DFT results

Crystal, Symmetry, Case, expt., Theory, Remark, Result
Ti2Sn, P63/mmc, -, volume 17.81 Å³/atom (diffraction), AM05, -, volume 18 Å3/atom
Ti6Fe4ZnIn, No. 139, -, -, r2SCAN, -, D(E) averaged from about 0.4 eV below to about 0.4 eV above EF 0.596 states/eV per atom; highest zone-center phonon frequency of the computed cell 351.9 1/cm; energy relative to the composition-weighted average of Ti3Fe2Zn and Ti3Fe2In in their P4/mmm forms 18.62 meV atom⁻¹
ZrSi2C3, P3m1, -, -, optB88-vdW, doubtful, average electron effective mass 0.62 m_0
SrMgPdSnGe, C2221, -, -, optB86b-vdW, -, E_form -0.6 eV atom⁻¹
rutile MoO2, P42/mnm, +1.2% shear strain between [110] and [001], -, vdW-DF, "doubtful: the run may have ended in a false, metastable or unconverged electronic or spin state", magnetic moment per atom 0.0 μB/atom
Sr4CdCuP2As2, No. 6, -, -, PBEsol, -, "D(E) averaged from about 0.2 eV below to about 0.2 eV above EF 0.411 states/eV per atom; shear modulus (VRH average) 10.07 GPa; E_VRH 27.87 GPa; VRH Poisson's ratio 0.384; speed of sound (longitudinal, polycrystalline) 3.445 km s⁻¹; vt (polycrystal) 1.497 km s⁻¹"
VB (vanadium monoboride), No. 141, -, -, HSE06, -, D(E) averaged from about 0.2 eV below to about 0.2 eV above EF 0.245 states/eV per atom
CaHfSb2, No. 160, -, -, HSE12, -, calculated VBM–CBM gap 0.0 eV
half-Heusler TaRhSn, -, -, -, PET-OMAD-S (machine-learned potential), -, "speed of sound (longitudinal, polycrystalline) 4.820 km s⁻¹; vt (polycrystal) 2.515 km s⁻¹; Debye temperature from elastic constants 313.6 K"
FrRbS4, No. 12, -, -, HSE06, -, D(E) averaged from about 0.4 eV below to about 0.4 eV above EF 0.295 states/eV per atom
stannite Ag2ZnSiSe4, No. 121, -, -, r2SCAN, without LO-TO splitting, maximum zone-center phonon frequency (no LO-TO splitting) 410 1/cm
InAl2P3, No. 119, -, -, r2SCAN, -, "wavenumber of the lowest-lying optical phonon at the Brillouin zone centre (negative if imaginary) 90.95 1/cm; isotropic average of the lattice thermal conductivity tensor at 300 K 35.51 W/(m·K); κL (⊥ c, 300 K) 41.91 W/(m·K); isotopically pure lattice thermal conductivity κ_pure at 300 K, averaged over x, y and z 35.59 W/(m·K)"
Sr2HfS4, No. 55, -0.5% uniaxial strain parallel to [010], -, r2SCAN, without LO-TO splitting, maximum zone-center phonon frequency (no LO-TO splitting) 338 1/cm
BaCaSnF8, No. 8, -, -, PET-MAD-S 1.6 (machine-learned potential), -, bulk elastic modulus 55 GPa
Al3As2Sb, No. 156, -, -, r2SCAN, -, directionally averaged hole effective mass (harmonic mean) 0.256 m_0; shear modulus (VRH average) 39.77 GPa; E_VRH 99.88 GPa; stiffness matrix element C11 127.8 GPa; stiffness matrix element C12 41.12 GPa
CsKLi2Te2, No. 99, -, -, r2SCAN, -, directionally averaged hole effective mass (harmonic mean) 0.812 m_0